Formula; Space group; System; Theory; Remark; Result; lab value
Cu3Zn; I4/mmm; Cd substituting for Zn, 1 in 9; DFT-HSE06; -; substitution energy 0.49 eV; -
Fe2 Nb1 V1; P4/mmm; point defect Ta_V, on 1 of 8 sublattice sites; DFT-r2SCAN; doubtful; substitution energy 0.19 eV; -
V2WSi2; -; (100) film, about 10 Å thick (on the ordered crystal's own axes), with Ta for the outermost V; DFT-PBEsol; -; density of states N(E) averaged over approximately EF ± 0.2 eV 0.669 states/eV per atom; -
MgPdGa; P-62m; -; DFT-r2SCAN; -; volume per atom 16.2 Å³ per atom; -
Pt1 Ti1 (001) surface; Pnma; 5.4 Å thick film; DFT-PBEsol; -; density of states N(E) averaged over approximately EF ± 0.2 eV 0.865 states/eV per atom; -
Ra1 S3 Sr2; P-3m1; point defect Vac_Ra[0], simulation box of 24 atoms; DFT-PBEsol; doubtful: the moment doesn't fit the electron count, so bands are partly filled on this k-mesh; "calculated largest Eg near the Fermi energy 2.376 eV; calculated HOMO-LUMO gap 0.000 eV"; -
Al2 Au4 Sr3; C2/m; -; DFT-PBEsol; -; "density of states N(E) averaged over approximately EF ± 0.2 eV 0.587 states/eV per atom; Hill shear modulus 18.31 GPa; Young's modulus E in the Hill approximation 49.58 GPa; VRH Poisson's ratio 0.354; longitudinal wave velocity of the polycrystalline aggregate 3.092 km/s; polycrystalline transverse sound velocity 1.471 km/s"; -
F1 N1 Pd1; P-1; point defect Cl_F, on 1 of 12 sublattice sites; DFT-r2SCAN; doubtful: it relaxed to a cell whose proportions differ from the given one's by over 8%; substitution energy 1.42 eV; -
Te4 Zr5; I4/m; point defect Lu_Zr (7-fold site), on 1 of 15 sublattice sites; DFT-PBEsol; -; substitution energy 0.05 eV; -
Mg3 Sc3 Y1; P6_3/m; -; r2SCAN+D3(BJ)-ATM; -; volume per atom 24.8 Å³ per atom; -
S4 Se2 Ti3; P3m1; point defect Vac_S[0] (site 1 of 4), simulation box of 36 atoms; HLE17; -; density of states N(E) averaged over approximately EF ± 0.4 eV 0.504 states/eV per atom; -
Al1 Cu1 V1; I4mm; neutral vanadium-on-Al antisite defect, 27-atom supercell, referenced to the pure elements; DFT-r2SCAN; -; defect formation energy 0.94 eV; -
S1 Te1 Zn2; Cm; point defect Vac_S[0] (site 1 of 3), 36-atom supercell, referenced to the pure elements; DFT-r2SCAN; -; defect formation energy 3.88 eV; -
NiTa2O6; P42/mnm; (001) surface, 13.5 Å film; DFT-HSE06; -; maximum site-projected spin moment 1.759 μ_B; -
Ni4 U1 Zn1; F-43m; point defect Vac_Ni[0], simulation box of 24 atoms; MS1; -; density of states N(E) averaged over approximately EF ± 0.4 eV 1.200 states/eV per atom; -
Mg2 Rh1; I4/mmm; point defect Vac_Mg[0], simulation box of 27 atoms; DFT-HSE06; -; density of states N(E) averaged over approximately EF ± 0.4 eV 0.273 states/eV per atom; -
S1 Sb1 Si1 Te2; P1; -; r2SCAN+D3(BJ); -; volume per atom 29.6 Å³ per atom; -
In1 Ni3 Se2 Sn1; R-3m; point defect Vac_Sn[0], simulation box of 28 atoms; HISS; -; density of states N(E) averaged over approximately EF ± 0.4 eV 0.305 states/eV per atom; -
BaTiF6; R-3m; -; DFT-HSE06; -; "length of lattice vector a 7.452 Å; length of lattice vector c 7.285 Å; ρ_calc 4.254 g/cm3; ⟨dNN⟩ 1.984 Å; minimum atomic pair distance r_min 1.865 Å"; a = 7.368, c = 7.252 Å (BaSiF6 type)
Ba1 Rh2 Zn2 (100) surface; I4/mmm; 4.5 Å thick film; DFT-HSE06; -; workfunction 3.42 eV; -
half-Heusler MnPtSn; -; -; DFT-r2SCAN; -; volume per atom 19.9 Å³ per atom; volume = 20.47 Å³/atom (diffraction)
Ca1 Ge4 Mg1 O10; Pmc2_1; -; SevenNet-0 (machine-learned potential); -; ΔE_mix vs. Pbam CaGe2O5 and Pbam MgGe2O5 6.532 meV atom⁻¹; -
tolbachite (CuCl2); -; freestanding sheet, 2 layers thick; r2SCAN+D3(BJ); -; "⟨dNN⟩ 2.277 Å; geometric thickness (center to center of the outermost atoms) 8.485 Å; mean interlayer distance 5.755 Å"; -
K2H2VOF5; C2/c; Mn substituting for V, 1 in 4; DFT-HSE06; doubtful; calculated largest Eg near the Fermi energy 2.551 eV; -